Calculated properties

Sn3ZrS7Te (space group P3m1), keeping the TiSn3S7Te lattice
functional: r2SCAN+rVV10
average nearest-neighbour interatomic distance: 2.592 angstrom
mean distance between the zirconium site and the 6 closest atoms: 2.561 angstrom

Al5AgTi4 (space group P4/mmm), [001] axis strained by +2.4%, remaining dimensions unchanged
functional: DFT-r2SCAN
average nearest-neighbour interatomic distance: 2.831 angstrom
d_min(Ag–first shell): 2.837 angstrom
longest center-to-vertex distance in the Ag coordination polyhedron: 2.882 angstrom

potassium tetratitanate (space group C2/m), uniaxial strain ε = -1.2% along [010]
functional: DFT-HSE06
remark: doubtful
orientationally averaged effective hole mass (harmonic average): 5.145 m₀

Pt8Nb3Zr (space group Immm)
functional: TM
remark: doubtful: it includes the strain energy of another functional's geometry
ΔHf: -0.73 eV/atom

InScS2 (space group R3m)
functional: DFT-r2SCAN
conduction-band effective mass: 0.36 m₀

CuNi2 (space group Immm)
functional: DFT (LDA)
DOS within ~0.2 eV of EF: 1.595 states/eV per atom
average vF: 1.912 10⁵ m/s
spin polarization around the Fermi energy: -62.87 %
maximum spin magnetic moment on a single atom: 0.354 μ_B

ZnCdMg2Te4 (space group I-42m), biaxially strained by -2% in the (001) plane
functional: DFT-PBEsol
orientationally averaged effective hole mass (harmonic average): 0.288 m₀
E(ε) − E(0): 3.620 meV per atom
mean in-plane normal stress in the tension-positive convention: -0.883 GPa

Al3Co2Fe3 (space group R3m), at 3 gigapascals
functional: DFT-PBEsol
volumetric change: -1.432 %

nickel monosilicide (space group C2/m)
functional: PET-OMAD-S (machine-learned potential)
bulk modulus B0: 181 GPa
observed: NiSi (Pnma): bulk modulus = 165 GPa (powder, 300 K, synchrotron X-ray diffraction in a diamond anvil cell)

PdCoSrO6 (space group P-31m), uniaxial strain ε = -2% along [0001]
functional: DFT-r2SCAN
remark: doubtful: a missing or small moment may come from starting with too little spin, or none
DOS within ~0.4 eV of EF: 0.615 states/eV per atom
spin polarization around the Fermi energy: -29.63 %

TaCrN2 (space group Cm)
functional: TM
V/N: 9.8 A^3/atom

Pt2CoSc3 (space group P4/mmm), biaxially strained by -1.5% in the (001) plane
functional: DFT (LDA)
remark: doubtful
total magnetic moment per atom: 0.02 μB per atom

MgPbSSe (space group R3m), -1.2% uniaxial strain along [0001]
functional: DFT (LDA)
V/N: 22.3 A^3/atom

hexagonal WC (space group P-6m2), +3% uniaxial strain along [11-20]
functional: DFT (LDA)
V/N: 10.3 A^3/atom
observed: unstrained WC (P-6m2): volume = 10.32 Å³/atom (diffraction)

AgWSr2O6 (space group C2/m), uniaxial strain ε = +1.2% along [001]
functional: DFT-PBEsol
computed Eg: 0.00 eV

Lu2BaO4 (space group Fd-3m)
functional: LAK
orientationally averaged effective hole mass (harmonic average): 1.424 m₀

PbZrMg2O6 (space group R3)
functional: MACE-MPA-0 (machine-learned potential)
ΔHf: -2.47 eV/atom

ordered HgS0.6Se0.4 (space group Cm)
functional: DFT (LDA)
remark: doubtful: it includes the strain energy of another functional's geometry
ΔHf: -0.21 eV/atom

CeRuFe (space group Imma)
functional: PET-OMat-S (machine-learned potential)
V/N: 17.0 A^3/atom

Ru4Ti3 (space group I4/mmm)
functional: AM05
ΔHf: -0.23 eV/atom

CuNi5P (space group P4/mmm)
functional: SevenNet-l3i5 (machine-learned potential)
bulk modulus B0: 183 GPa

Co6MoNb (space group P4/mmm)
functional: r2SCAN+rVV10
total magnetic moment per atom: 0.66 μB per atom

thortveitite-type cobalt pyrophosphate, parallel spins
functional: DFT (LDA)
total magnetic moment per atom: 0.55 μB per atom

SnTi2 (space group P63/mmc), uniaxial strain ε = +1.5% along [11-20]
functional: r2SCAN+rVV10
DOS within ~0.2 eV of EF: 0.476 states/eV per atom
E(ε) − E(0): 2.308 meV per atom
σ_uniaxial (tensile > 0): 2.739 GPa

CdAg2GeTe3S (space group Cm), Cm chemical order, 50% hetero-pairs
functional: TPSSh
computed Eg: 0.85 eV

Ru2RhNiAl4 (space group P4mm)
functional: DFT-PBEsol
ΔHf: -0.78 eV/atom

Lu3O4I (space group P4/mmm), keeping the Lu3O4At lattice
functional: DFT-r2SCAN
bulk modulus B0: 54 GPa

GeH3BCl5NSi (space group P21/m)
functional: HSE06+D3
V/N: 21.3 A^3/atom

ZnCo3Mn5Nb3 (space group P3m1), uniaxial strain ε = +0.75% along [0001]
functional: DFT-r2SCAN
remark: doubtful
computed Eg: 0.00 eV

NiPdPtCo (space group P2/m)
functional: r2SCAN+rVV10
total magnetic moment per atom: 0.87 μB per atom

Cs2KHTe2O8 (space group C2/m)
functional: DFT-HSE06
computed Eg: 4.83 eV

PbSn8 (space group I4/mmm)
functional: SOGGA
ΔHf: -0.07 eV/atom